Simulation summary

When the lithium copper vanadium telluride LiCu3VTe4 (P-43m) is calculated with DFT (r2SCAN), the net magnetic moment μ is 0.1 μ_B/atom.

When the manganese iron silicide MnFeSi (Pnma) is calculated with DFT (r2SCAN) (remark: the magnetic order is undecided), the net magnetic moment μ is 1.7 μ_B/atom.

We ran DFT (r2SCAN) on the rubidium lutetium sulfide RbLuS2 (R-3m) and found that its volume is 26 Å³/atom. When it is measured, the volume is 26.25 Å³/atom (293 K, diffraction).

We ran r2SCAN+rVV10 on LiVO2 (Cm) (no spin) and found that its enthalpy of formation is -2.6 eV per atom.

We ran DFT-PBE on the Ta-Re-Pt compound Ta4Re3Pt (Im-3m) and found that its net magnetic moment μ is 0.0 μ_B/atom.

When the rubidium silver indium telluride Rb2Ag3InTe4 (P4_2/mcm) is calculated with hybrid DFT (HSE06), the theoretical Eg is 1.4 eV.

We ran DFT (r2SCAN) on NaLaEuF6 (P3) and found that its mass per unit volume is 5.59 g/cm^3, its energy relative to the most stable decomposition products is -20 meV per atom and its atomization energy per atom is 5.43 eV per atom.

We ran PBEsol+DMFT at 600 K on cubic BaFeO3 (Pm-3m) (double counting: following, kelvin: 600) and found that its minimum of the magnetic-ion character at the VBM and at the CBM (DMFT, 0 if gapless or if the gap is set by a wide band) is 0.0 %.

When HgSiTe4Tl2 (I-42m) is calculated with HSE06 with spin-orbit coupling, the offset of the lowest direct bandgap above the fundamental bandgap (HSE06 hybrid functional with spin–orbit interaction) is 0.01 eV and the SOC-induced band gap narrowing (HSE06) is 0.11 eV.

When the rubidium cobalt oxide RbCoO2 (I-42d) (transition: Néel) is calculated with r2SCAN linear response, Monte Carlo, the Néel point calculated by the linear-response method is 783 K.

When the rubidium manganese sulfide RbMnS2 (C2/c) is calculated with DFT (r2SCAN), the net magnetic moment μ is 0.0 μ_B/atom.

When the lithium zinc silicide Li2ZnSi (P6_3/mmc) is calculated with DFT-PBE, the bulk elastic modulus is 47 GPa.

When YFeCoH6 (R3m) is calculated with DFT (r2SCAN), the theoretical minimum direct energy gap is 1.16 eV.

When Rb9K28Cl37 (P-4m2) is calculated with DFT (r2SCAN), the net magnetic moment μ is 0.0 μ_B/atom.

We ran DFT (r2SCAN) on the cesium silver iron fluoride CsAgFeF6 (C2/c) and found that its energy gain of the most stable spin configuration, collinear or otherwise, over ferromagnetic alignment is 102 meV per magnetic atom.

We ran DFT-PBE on ReNF (I4/m) and found that its volume is 14 Å³/atom.

We ran DFT (r2SCAN) on Ge2MgNa4Se6 (C2) and found that its net magnetic moment μ is 0.0 μ_B/atom.

We ran r2SCAN+U on Sr3CaMnO5 (C2/m) and found that its mass per unit volume is 4.80 g/cm^3 and its energy relative to the most stable decomposition products is 69 meV per atom.

We ran DFT (r2SCAN) on the europium palladium phosphide EuPdP (P6_3/mmc) and found that its enthalpy of formation is -1.2 eV per atom.

When Cl5O4Re2 (P1) is calculated with r2SCAN+rVV10 (remark: the magnetic order is undecided), the net magnetic moment μ is 0.1 μ_B/atom.

When antiperovskite CCo3Sn (Pm-3m) is calculated with DFT (r2SCAN), the mass per unit volume is 9.13 g/cm^3, the energy relative to the most stable decomposition products is 148 meV per atom, the atomization energy per atom is 4.86 eV per atom and the total density of states (TDOS) at EF is 0.33 per eV per atom.

We ran PBEsol+U+V on the potassium iron sulfide K3Fe4S6 (C2/m) (element: Fe) and found that its mean Hubbard parameter U from linear-response calculations is 5.77 eV, its average intersite interaction V with the ligands from linear-response theory is 0.38 eV and its fraction of d character at the top of the valence band in PBEsol+U+V is 14 %.

When FePO4 (Pna21) is calculated with DFT (r2SCAN), the net magnetic moment μ is 0.0 μ_B/atom.

When LaBi2 (C2/m) is calculated with r2SCAN+rVV10, the mass per unit volume is 9.62 g/cm^3, the energy relative to the most stable decomposition products is -18 meV per atom, the atomization energy per atom is 4.00 eV per atom and the total density of states (TDOS) at EF is 0.39 per eV per atom.